CaGd<sub>2</sub>O<sub>4</sub> in Fd-3m, no. 227 | r2SCAN shifted to the HSE06 gap | refractive index at long wavelengths: 1.88 | electronic permittivity: 3.54 | refractive index at 589 nm: 1.91 | Abbe number: 38 | onset of direct absorption at 1 per μm: 5.52 eV | theoretical onset above band gap: 0.17 eV
CoFeGe2O6 in C2/c | r2SCAN+U | mean Bader charge (Co): 1.45 e | mean Bader charge (Fe): 1.52 e | mean Bader charge (Ge): 2.44 e | mean Bader charge (O): -1.31 e
Sm<sub>3</sub>InN in Pm-3m, no. 221 | r2SCAN | mean interband ε2 from 800 to 2500 nm: 7.2
Al4VO7 in Cmcm | r2SCAN+U | bulk over shear modulus: 2.26 | longitudinal sound speed: 8.02 km/s | transverse sound speed: 4.23 km/s | mean sound speed: 4.73 km/s | Debye temperature: 625 K | minimum lattice thermal conductivity: 1.8 W/(m K)
CoRh<sub>5</sub>Ir<sub>4</sub> in P4/mmm, no. 123 | r2SCAN | theoretical band gap: 0.00 eV
Bi<sub>3</sub>InSe<sub>6</sub> in Cmc2<sub>1</sub>, no. 36 | r2SCAN+rVV10 | energy above hull: 68 meV/atom | cohesive energy: 3.08 eV/atom | density: 7.08 g/cm³ | formation energy with spin-orbit coupling: -0.344 eV/atom
Sc<sub>4</sub>CoNi<sub>2</sub>Pd in R-3m, no. 166 | r2SCAN | field gradient Vzz (Co): 1.22 ×10²¹ V/m² | field gradient's asymmetry (Co): 0.00 | quadrupole coupling size (Co): 12.4 MHz | highest NQR line (Co): 2.65 MHz | field gradient Vzz (Ni): 0.33 ×10²¹ V/m² | field gradient's asymmetry (Ni): 0.00
BiNi<sub>2</sub>FeO<sub>6</sub> in R3, no. 146 | r2SCAN+U | mean electron mass: 0.38 electron masses
K<sub>2</sub>TlI<sub>3</sub> in Immm, no. 71 | r2SCAN+rVV10 | energy above hull: 8 meV/atom | cohesive energy: 2.79 eV/atom | density: 4.30 g/cm³ | formation energy with spin-orbit coupling: -1.324 eV/atom
Li<sub>4</sub>Cr<sub>3</sub>(CO<sub>3</sub>)<sub>6</sub> in P-1, no. 2 | r2SCAN+U | Curie Weiss temperature: 11 K
In<sub>4</sub>GaBi in Immm, no. 71 | r2SCAN | interband ε2 (0.5 eV): 169 | interband ε2 (0.75 eV): 121 | interband ε2 (1 eV): 91 | interband ε2 (1.25 eV): 61 | interband ε2 (1.5 eV): 46 | interband ε2 (2 eV): 26
Ac<sub>2</sub>NI<sub>2</sub>Cl in Ibam, no. 72 | r2SCAN+rVV10 | quadrupole coupling size (Cl): 6.67 MHz | highest NQR line (Cl): 3.38 MHz
Fe4CoNi7 in P-1 | r2SCAN | field gradient Vzz (Co): 3.61 ×10²¹ V/m² | field gradient's asymmetry (Co): 0.19 | quadrupole coupling size (Co): 36.7 MHz | highest NQR line (Co): 7.84 MHz
CrAsS in Pca2<sub>1</sub>, no. 29 | r2SCAN | Curie temperature: 489 K | mean field temperature: 614 K | Curie Weiss temperature: 614 K | magnon bandwidth: 143 meV | spin wave stiffness: 333 meV Å² | exchange stiffness: 7.6 pJ/m
Au<sub>6</sub>Zn<sub>5</sub>Ga in Cmmm, no. 65 | r2SCAN | unscreened plasma energy of free electrons: 8.51 eV | least unscreened plasma energy over polarisations: 8.36 eV | lowest plasmon: 11.66 eV | plasmonic quality −ε1/ε2 at 633 nm: 0.96 | sunlight absorbed by an opaque piece: 20 % | daylight through a 10 nm film: 22 %
Fe<sub>2</sub>CoZn in P4/mmm, no. 123 | r2SCAN | nearest neighbours (Fe–Co): 2.55 Å | nearest neighbours (Fe–Zn): 2.55 Å
Tl2PtBrCl5 in I4mm | r2SCAN+rVV10 | band centre from the valence band top (filled shells, Br 4p): -1.71 eV | electrons per atom (filled shells, Cl 3p): 5.3 | band centre from the valence band top (filled shells, Cl 3p): -2.07 eV
La8Zn2Ga in C2/m | r2SCAN | colour CIELAB (L*): 86 | colour CIELAB (a*): -1 | colour CIELAB (b*): 2 | colour CIELAB (C*): 2
NaPbSI in R3m, no. 160 | r2SCAN+rVV10 shifted to the HSE06 gap | refractive index at 589 nm (across c): 2.67 | refractive index at 589 nm (along c): 2.61
MgInF<sub>3</sub> in C2/m, no. 12 | r2SCAN+rVV10 | bulk modulus: 25 GPa
NaHgAs in Fddd, no. 70 | r2SCAN+rVV10 | mean Bader charge (Na): 0.82 e | mean Bader charge (Hg): 0.00 e | mean Bader charge (As): -0.83 e
Ba<sub>4</sub>UPu<sub>3</sub>O<sub>12</sub> in C2/m, no. 12 | r2SCAN | sizes of spin moments (with spin-orbit coupling, U): 0.82 μB
MgGaBO4 in Cmcm | r2SCAN | mean Bader basin volume (Mg): 4.5 Å³ | mean Bader basin volume (Ga): 8.3 Å³ | mean Bader basin volume (B): 1.2 Å³ | mean Bader basin volume (O): 12.2 Å³
MgZrTeO<sub>6</sub> in P-31c, no. 163 | r2SCAN | quadrupole coupling size (O): 6.52 MHz | highest NQR line (O): 1.91 MHz
Zr6TaRh5 in Immm | r2SCAN | permittivity at 633 nm (ε1): -6.9 | permittivity at 633 nm (ε2): 23
CO<sub>2</sub> in P4<sub>2</sub>/mnm, no. 136 | r2SCAN+rVV10 | shear modulus: 5.6 GPa | Young's modulus: 14.2 GPa | Poisson ratio: 0.28 | density: 1.81 g/cm³ | hydrostatic bulk modulus: 10.6 GPa | universal anisotropy index: 3.5 [lab value: CO2 (Pa-3): Poisson's ratio 0.26 (80 K), bulk modulus 8 GPa (from measured speeds of sound); CO2 (cubic, Pa-3): density 1.56 g/cm³ (194 K); CO2 (solid, Pa-3): Young's modulus 13.12 GPa (80 K)]
Mn<sub>2</sub>Pd<sub>2</sub>Au in C2/m, no. 12 | r2SCAN | states at the Fermi level: 0.31 per eV per atom
Y<sub>10</sub>C<sub>3</sub>Bi<sub>4</sub> in I4/mmm, no. 139 | r2SCAN+rVV10 | volume: 24.6 Å³ per atom
Rb2Sr2WO6 in C2/m | r2SCAN | energy above hull: 63 meV/atom | cohesive energy: 5.26 eV/atom | density: 5.07 g/cm³ | formation energy with spin-orbit coupling: -2.519 eV/atom
RhPtCu<sub>6</sub> in P4/mmm, no. 123 | r2SCAN | permittivity at 633 nm (ε1): -10 | permittivity at 633 nm (ε2): 19
C<sub>10</sub>H<sub>10</sub>Cl<sub>2</sub>CuN<sub>2</sub> in P2<sub>1</sub>/c, no. 14 | r2SCAN+rVV10 shifted to the HSE06 gap | onset of direct absorption at 1 per μm: 3.47 eV | theoretical onset above band gap: 0.04 eV | onset of direct absorption at 10 per μm: 5.22 eV | direct absorption at 589 nm: 0.00 per μm | efficiency of an ideal solar cell 0.5 μm thick by direct absorption: 0.8 %
KCr<sub>3</sub>S<sub>5</sub> in C2/m, no. 12 | HSE06 | theoretical band gap: 2.08 eV